* Ca4Cu4Si3 (space group Cmcm): r²SCAN (remark: metallic, and in good metals electrons carry most of the heat) K/μ 1.96, speed of sound (longitudinal) 5.41 km s⁻¹, transverse sound velocity 2.98 km s⁻¹, vm 3.32 km s⁻¹, Debye temperature θD 367 K, minimum phonon thermal conductivity 0.87 W/(m K)
* Hf9Mo4Ge (space group P63/mmc): r²SCAN (remark: metallic, and in good metals electrons carry most of the heat) K/μ 2.26, speed of sound (longitudinal) 4.34 km s⁻¹, transverse sound velocity 2.29 km s⁻¹, vm 2.56 km s⁻¹, Debye temperature θD 280 K, minimum phonon thermal conductivity 0.67 W/(m K)
* Nb3V3Sb2 (space group Pmm2): r²SCAN (remark: metallic, and in good metals electrons carry most of the heat) K/μ 2.18, speed of sound (longitudinal) 5.87 km s⁻¹, transverse sound velocity 3.14 km s⁻¹, vm 3.50 km s⁻¹, Debye temperature θD 408 K, minimum phonon thermal conductivity 1.0 W/(m K)
* Ag3O (space group P-31m): r²SCAN K/μ 3.60, speed of sound (longitudinal) 4.09 km s⁻¹, transverse sound velocity 1.84 km s⁻¹, vm 2.08 km s⁻¹, Debye temperature θD 250 K, minimum phonon thermal conductivity 0.70 W/(m K)
* cobalt metasilicate orthopyroxene: r²SCAN+U K/μ 1.65, speed of sound (longitudinal) 6.70 km s⁻¹, transverse sound velocity 3.87 km s⁻¹, vm 4.30 km s⁻¹, Debye temperature θD 582 K, minimum phonon thermal conductivity 1.7 W/(m K)
* Ag3F5 (space group C2/m): r²SCAN K/μ 5.22, speed of sound (longitudinal) 3.73 km s⁻¹, transverse sound velocity 1.46 km s⁻¹, vm 1.65 km s⁻¹, Debye temperature θD 200 K, minimum phonon thermal conductivity 0.61 W/(m K)
* Ag2HfF6 (space group P21/c): r²SCAN K/μ 3.34, speed of sound (longitudinal) 2.10 km s⁻¹, transverse sound velocity 0.97 km s⁻¹, vm 1.09 km s⁻¹, Debye temperature θD 127 K, minimum phonon thermal conductivity 0.34 W/(m K)
* Li(O2)4 (space group R-3m): r²SCAN+rVV10 (remark: metallic, and in good metals electrons carry most of the heat) K/μ 1.65, speed of sound (longitudinal) 4.42 km s⁻¹, transverse sound velocity 2.56 km s⁻¹, vm 2.84 km s⁻¹, Debye temperature θD 374 K, minimum phonon thermal conductivity 1.0 W/(m K)
* Ca3Ni8Pd (space group R-3m): r²SCAN (remark: metallic, and in good metals electrons carry most of the heat) K/μ 2.23, speed of sound (longitudinal) 5.28 km s⁻¹, transverse sound velocity 2.79 km s⁻¹, vm 3.12 km s⁻¹, Debye temperature θD 380 K, minimum phonon thermal conductivity 1.0 W/(m K)
* Ba6RhAg (space group R-3): r²SCAN (remark: metallic, and in good metals electrons carry most of the heat) K/μ 2.08, speed of sound (longitudinal) 2.19 km s⁻¹, transverse sound velocity 1.18 km s⁻¹, vm 1.32 km s⁻¹, Debye temperature θD 105 K, minimum phonon thermal conductivity 0.18 W/(m K)
* Mg3Au4Ga (space group P4/mmm): r²SCAN (remark: metallic, and in good metals electrons carry most of the heat) K/μ 3.69, speed of sound (longitudinal) 3.44 km s⁻¹, transverse sound velocity 1.53 km s⁻¹, vm 1.73 km s⁻¹, Debye temperature θD 199 K, minimum phonon thermal conductivity 0.54 W/(m K)
* CoZn5 (space group Cmmm): r²SCAN (remark: metallic, and in good metals electrons carry most of the heat) K/μ 2.71, speed of sound (longitudinal) 4.52 km s⁻¹, transverse sound velocity 2.25 km s⁻¹, vm 2.52 km s⁻¹, Debye temperature θD 318 K, minimum phonon thermal conductivity 0.90 W/(m K)
* AgInTeS4 (space group Imma): r²SCAN K/μ 3.33, speed of sound (longitudinal) 4.34 km s⁻¹, transverse sound velocity 2.01 km s⁻¹, vm 2.27 km s⁻¹, Debye temperature θD 235 K, minimum phonon thermal conductivity 0.56 W/(m K)
* ZrRh4In3 (space group I4/mmm): r²SCAN (remark: metallic, and in good metals electrons carry most of the heat) K/μ 2.47, speed of sound (longitudinal) 5.05 km s⁻¹, transverse sound velocity 2.59 km s⁻¹, vm 2.90 km s⁻¹, Debye temperature θD 338 K, minimum phonon thermal conductivity 0.87 W/(m K)
* Cs2Sc2ZrS6 (space group C2/m): r²SCAN+rVV10 K/μ 1.74, speed of sound (longitudinal) 4.68 km s⁻¹, transverse sound velocity 2.67 km s⁻¹, vm 2.97 km s⁻¹, Debye temperature θD 294 K, minimum phonon thermal conductivity 0.62 W/(m K)
* HfZr2CoRh2Al3 (space group Amm2): r²SCAN (remark: metallic, and in good metals electrons carry most of the heat) K/μ 2.88, speed of sound (longitudinal) 5.40 km s⁻¹, transverse sound velocity 2.63 km s⁻¹, vm 2.96 km s⁻¹, Debye temperature θD 346 K, minimum phonon thermal conductivity 0.91 W/(m K)
* Sc(NO3)2(OH)·3H2O (space group P-1): r²SCAN+rVV10 K/μ 2.08, speed of sound (longitudinal) 4.13 km s⁻¹, transverse sound velocity 2.24 km s⁻¹, vm 2.49 km s⁻¹, Debye temperature θD 351 K, minimum phonon thermal conductivity 1.1 W/(m K)
* cobalt arsenide (space group Pnma): r²SCAN (remark: metallic, and in good metals electrons carry most of the heat) K/μ 1.88, speed of sound (longitudinal) 5.73 km s⁻¹, transverse sound velocity 3.20 km s⁻¹, vm 3.56 km s⁻¹, Debye temperature θD 448 K, minimum phonon thermal conductivity 1.2 W/(m K); vs observed: Debye temperature = 397 K (orthorhombic MnP-type, single crystal, calorimetric, heat capacity)
* V2SiO4 (space group Pnma): r²SCAN+U K/μ 2.07, speed of sound (longitudinal) 7.51 km s⁻¹, transverse sound velocity 4.07 km s⁻¹, vm 4.54 km s⁻¹, Debye temperature θD 607 K, minimum phonon thermal conductivity 1.8 W/(m K)
* BaAgSF (space group P4/nmm): r²SCAN K/μ 2.18, speed of sound (longitudinal) 4.01 km s⁻¹, transverse sound velocity 2.14 km s⁻¹, vm 2.39 km s⁻¹, Debye temperature θD 258 K, minimum phonon thermal conductivity 0.60 W/(m K)
* Ag2NiO3 (space group P-3m1): r²SCAN+U (remark: metallic, and in good metals electrons carry most of the heat) K/μ 6.56, speed of sound (longitudinal) 4.91 km s⁻¹, transverse sound velocity 1.75 km s⁻¹, vm 1.98 km s⁻¹, Debye temperature θD 264 K, minimum phonon thermal conductivity 0.93 W/(m K)
* alpha-AlF3 (space group R-3c): r²SCAN K/μ 0.67, speed of sound (longitudinal) 6.56 km s⁻¹, transverse sound velocity 4.63 km s⁻¹, vm 5.02 km s⁻¹, Debye temperature θD 678 K, minimum phonon thermal conductivity 1.8 W/(m K)
* CrPd2Cu (space group P4/mmm): r²SCAN (remark: metallic, and in good metals electrons carry most of the heat) K/μ 2.69, speed of sound (longitudinal) 4.94 km s⁻¹, transverse sound velocity 2.46 km s⁻¹, vm 2.76 km s⁻¹, Debye temperature θD 341 K, minimum phonon thermal conductivity 0.95 W/(m K)
* Sb2OSeS (space group C2/m): r²SCAN+rVV10 K/μ 1.47, speed of sound (longitudinal) 3.27 km s⁻¹, transverse sound velocity 1.95 km s⁻¹, vm 2.16 km s⁻¹, Debye temperature θD 226 K, minimum phonon thermal conductivity 0.50 W/(m K)
* Bi2Sn2Se5 (space group P-3m1): r²SCAN+rVV10 K/μ 1.66, speed of sound (longitudinal) 3.21 km s⁻¹, transverse sound velocity 1.85 km s⁻¹, vm 2.06 km s⁻¹, Debye temperature θD 201 K, minimum phonon thermal conductivity 0.42 W/(m K)
* RuIrF6 (space group R-3): r²SCAN K/μ 1.96, speed of sound (longitudinal) 3.82 km s⁻¹, transverse sound velocity 2.11 km s⁻¹, vm 2.35 km s⁻¹, Debye temperature θD 304 K, minimum phonon thermal conductivity 0.85 W/(m K)
* Ba4PdAg2 (space group C2/m): r²SCAN (remark: metallic, and in good metals electrons carry most of the heat) K/μ 1.94, speed of sound (longitudinal) 2.47 km s⁻¹, transverse sound velocity 1.36 km s⁻¹, vm 1.52 km s⁻¹, Debye temperature θD 132 K, minimum phonon thermal conductivity 0.25 W/(m K)
* Ti2RhGa (space group P4/mmm): r²SCAN (remark: metallic, and in good metals electrons carry most of the heat) K/μ 3.80, speed of sound (longitudinal) 5.31 km s⁻¹, transverse sound velocity 2.34 km s⁻¹, vm 2.65 km s⁻¹, Debye temperature θD 319 K, minimum phonon thermal conductivity 0.91 W/(m K)
* LaPdZn4 (space group Pmma): r²SCAN (remark: metallic, and in good metals electrons carry most of the heat) K/μ 4.30, speed of sound (longitudinal) 3.68 km s⁻¹, transverse sound velocity 1.55 km s⁻¹, vm 1.75 km s⁻¹, Debye temperature θD 196 K, minimum phonon thermal conductivity 0.53 W/(m K)
* CaGa2SnO6 (space group R-3): r²SCAN K/μ 1.93, speed of sound (longitudinal) 6.34 km s⁻¹, transverse sound velocity 3.51 km s⁻¹, vm 3.91 km s⁻¹, Debye temperature θD 496 K, minimum phonon thermal conductivity 1.3 W/(m K)
* TiSb3(PO4)6 (space group R3): r²SCAN+U K/μ 1.30, speed of sound (longitudinal) 5.58 km s⁻¹, transverse sound velocity 3.44 km s⁻¹, vm 3.80 km s⁻¹, Debye temperature θD 475 K, minimum phonon thermal conductivity 1.2 W/(m K)
* SrInGa (space group C2/m): r²SCAN (remark: metallic, and in good metals electrons carry most of the heat) K/μ 1.59, speed of sound (longitudinal) 3.74 km s⁻¹, transverse sound velocity 2.19 km s⁻¹, vm 2.42 km s⁻¹, Debye temperature θD 242 K, minimum phonon thermal conductivity 0.51 W/(m K)